Calculated properties

Sr₂NbZrO₆ in P4/mmm by PBE+U → volume 14.0 Å³/atom
Ga2NAs in P3m1 by DFT-PBE → volume 17.4 Å³/atom
Au₂AgInSn₄ in Pmn2₁, at 0.5 GPa by DFT-PBEsol → volume 23.7 Å³/atom
YH₃ (yttrium(III) hydride) in Fm-3m by DFT-r2SCAN → volume 8.6 Å³/atom [experiment: YH3 (P-3c1): volume 9.57 Å³/atom (diffraction)]
Nb₂CuAl in Pmmm by PET-OMat-S (machine-learned potential) → volume 16.0 Å³/atom
Rb2AgMnF6 in Fm-3m, +1.6% uniaxial strain along [111] by DFT-PBEsol → volume 15.8 Å³/atom
SnGe₅ in P3m1, at 1.5 GPa by TPSS → volume 25.1 Å³/atom
BAs (boron monoarsenide) in P6₃/mmc by optB88-vdW → volume 18.8 Å³/atom [experiment: BAs (F-43m): volume 13.63 Å³/atom (diffraction)]
YLiH₂F₂ in R3m by PBE+D3(BJ) → volume 12.2 Å³/atom
V6PtPd in Pm-3, -1.5% biaxial strain in the (001) plane by DFT-PBEsol → volume 13.2 Å³/atom
CaHgAsI in Pmm2 by PBE+SOC → volume 40.0 Å³/atom
SiO₂ (silicon(IV) oxide) in Fddd by DFT-PBEsol → volume 14.0 Å³/atom [experiment: SiO2 (P3221): volume 12.56 Å³/atom (diffraction)]
cubic perovskite lead(II) titanate, started as Pm-3m by LDA+U → volume 12.0 Å³/atom [experiment: PbTiO3 (P4mm): volume 12.62 Å³/atom (298 K, diffraction)]
WSnS4 in Pmma by PBE+D3(BJ) → volume 20.0 Å³/atom
ordered Hg₀.₂₅Cd₀.₇₅S in P3m1 by Stillinger-Weber (force field) → volume 24.9 Å³/atom
rock-salt ZnO in Fm-3m, -1% uniaxial strain along [110] by rigid-ion Morse (force field) → volume 9.0 Å³/atom [experiment: unstrained ZnO (P63mc): volume 11.90 Å³/atom (293 K, diffraction)]
PbGeC2 in P-4m2, +1% uniaxial strain along [110] by DFT-r2SCAN → volume 15.0 Å³/atom
cubic barium metatitanate, +2% biaxial strain in the (001) plane by rigid-ion Morse (force field) → volume 13.1 Å³/atom [experiment: unstrained BaTiO3 (Pm-3m): volume 13.14 Å³/atom (298 K, diffraction)]
Pd₄Pt₂Si₃ in Amm2 by r2SCAN+rVV10 → volume 14.2 Å³/atom
ordered NiAs₀.₅Sb₀.₅ in P-6m2 by PBEsol+SOC → volume 15.4 Å³/atom
cubic CsCdCl3 in Pm-3m, +1.5% biaxial strain in the (001) plane by BLYP → volume 33.2 Å³/atom [experiment: unstrained CsCdCl3 (Pm-3m): volume 28.12 Å³/atom (diffraction)]
GaAlB2N4 in Cm, -1.2% biaxial strain in the (001) plane by DFT-PBEsol → volume 8.1 Å³/atom
Ag₂O (disilver oxide) in Fm-3m by DFT-PBE → volume 15.9 Å³/atom [experiment: Ag2O (Pn-3m): volume 17.98 Å³/atom (diffraction)]
Ni₅AuZn₆ in Pmmm by SevenNet-0 (machine-learned potential) (remark: doubtful: it relaxed to a cell whose proportions differ from the given one's by over 8%) → volume 12.8 Å³/atom